Computed values

We ran DFT-HSE06 on Sb substituting for Li in Li2O (Fm-3m) (1 in 16) and found that its theoretical largest gap near EF is 2.348 eV and its theoretical energy separation between the highest filled and lowest empty states is 2.348 eV. Experiment gives undoped Li2O (Fm-3m) a band gap of 8.0 eV.
We ran DFT-PBEsol on a MoNb8(100) slab (I4/mmm) (9.8 Å thick film) and found that its electronic density of states near the Fermi level (within about 0.2 eV) is 1.158 states/eV per atom.
When Ag3LaGa2O6 (C2/m) is calculated with DFT-r2SCAN, the theoretical Eg is 1.40 eV.
We ran SevenNet-l3i5+D3(BJ) (machine-learned potential) on Cd8O2Se5S (P1) and found that its formation energy is -0.67 eV per atom.
We ran DFT (LDA) on a MgB4(001) slab (Pnma) (11.1 Å thick film) (remark: doubtful) and found that its electron work function is 3.92 eV.
When Bi substituting for Cu in Ba2CuO3 (Immm) (20% Bi) is calculated with DFT-r2SCAN, the lattice constant a is 3.830 angstrom, the length of lattice vector b is 4.141 angstrom and the c lattice constant is 13.31 angstrom.
When a neutral yttrium interstitial in YBaB12 (P4/mmm) (28-atom host supercell) is calculated with DFT-HSE06, the electronic density of states near the Fermi level (within about 0.4 eV) is 0.120 states/eV per atom.
When a neutral manganese-on-iron antisite defect in FeMnSi2 (P4/mmm) (32-atom supercell, elemental reference states) is calculated with SevenNet-l3i5 (machine-learned potential), the defect formation enthalpy ΔHf is 0.05 eV.
We ran DFT-r2SCAN on an Al4InSb5(100) slab (I-4m2) (8.8 Å thick film) and found that its electron affinity is 4.01 eV.
When Ca2LaInSeS3 (Pm) is calculated with MACE-MPA-0+D3(BJ) (machine-learned potential), the formation energy is -1.80 eV per atom.
When a (100) film of BaGaAlTe4 (about 8 Å thick (on the ordered crystal's own axes), with S for the outermost Te) is calculated with HSEsol, the E_vac − E_VBM is 5.95 eV.
When the (11-20) surface of La2Pt2SbP (P3m1) (6.6 Å film) is calculated with DFT-PBEsol, the E_vac − E_VBM is 3.84 eV.
We ran DFT-r2SCAN on KCsSiF2Br2Cl2 (F222) (remark: doubtful) and found that its directionally averaged hole effective mass (harmonic mean) is 1.421 mₑ.
We ran DFT-r2SCAN on a neutral strontium monovacancy in CuSrSi3 (I4mm) (25-atom supercell, elemental reference states) (remark: doubtful) and found that its defect formation enthalpy ΔHf is 3.15 eV.
We ran DFT-HSE06 on a Mo3Ti4(110) slab (C2/m) (8.0 Å thick film) and found that its electronic density of states near the Fermi level (within about 0.2 eV) is 0.779 states/eV per atom.
When V substituting for Cd in CdCN2 (R-3m) (6.25% V) is calculated with DFT-HSE06, the lattice constant a is 3.551 angstrom, the c lattice constant is 14.47 angstrom, the average distance from the dopant site to its 6 nearest neighbors is 2.241 angstrom and the relative change in volume per atom is -1.144 %.
We ran SevenNet-l3i5 (machine-learned potential) on Rb2IBrF2 (Cmcm) and found that its GH is 6.03 GPa, its Young's modulus E in the Hill approximation is 16.30 GPa, its maximum zone-centre phonon frequency ω_max of the modelled cell is 269.1 1/cm, its energy of mixing ΔE_mix (reference states: RbIF and RbBrF, both in space group I4/mmm) is -12.51 meV per atom, its Poisson's ratio from the Hill-averaged bulk and shear moduli is 0.350 and its longitudinal sound speed in the polycrystalline material is 2.596 km s⁻¹.
When a neutral V vacancy in Mg2VO3 (Immm) (48-atom cell) is calculated with DFT-HSE06, the net magnetic moment of the simulation cell (spin only) is 1 μ_B and the maximum atom-resolved spin moment is 2.347 μ_B.
When Zr3TaC2 (P-3m1) is calculated with MACE-MPA-0 (machine-learned potential), the formation energy is -0.60 eV per atom.
We ran DFT (LDA) on substitutional arsenic on the carbon site in B6C (R-3m) (sublattice concentration 1/8) (remark: doubtful: it includes the strain energy of another functional's geometry) and found that its substitution energy is -0.20 eV.
We ran r²SCAN+D4 on InGa3Se4 (P2/m) and found that its directionally averaged hole effective mass (harmonic mean) is 0.330 mₑ.
When CaLiNaBr4 (Cm) is calculated with DFT-PBEsol, the directionally averaged hole effective mass (harmonic mean) is 2.498 mₑ, the GH is 6.43 GPa, the Young's modulus E in the Hill approximation is 16.83 GPa, the maximum zone-centre phonon frequency ω_max of the modelled cell is 265.2 1/cm, the energy of mixing ΔE_mix (reference states: Li2CaBr4 and Na2CaBr4, both in space group C2/m) is 8.523 meV per atom and the Poisson's ratio from the Hill-averaged bulk and shear moduli is 0.309.
When RuMgO4 (P2/c) is calculated with DFT-HSE06 (remark: doubtful: it includes the strain energy of another functional's geometry), the formation energy is -1.25 eV per atom.
When Ti2WTa3C6 (P-1) is calculated with DFT-HSE06, the electronic density of states near the Fermi level (within about 0.4 eV) is 0.278 states/eV per atom.